Experiment gives Li2GeO3 (Cmc21) an optical gap of 6.0 eV and a density of 3.5 g/cm³ (single crystal, 293 K, ultrasonic velocity).
Task: estimate the HSE06 hybrid DFT result for Li2GeO3 (Cmc21).
Answer: calculated least direct gap 5.78 eV, calculated band gap with spin-orbit coupling 5.71 eV, density 3.50 g/cm³ and energy above competing phases -37 meV/atom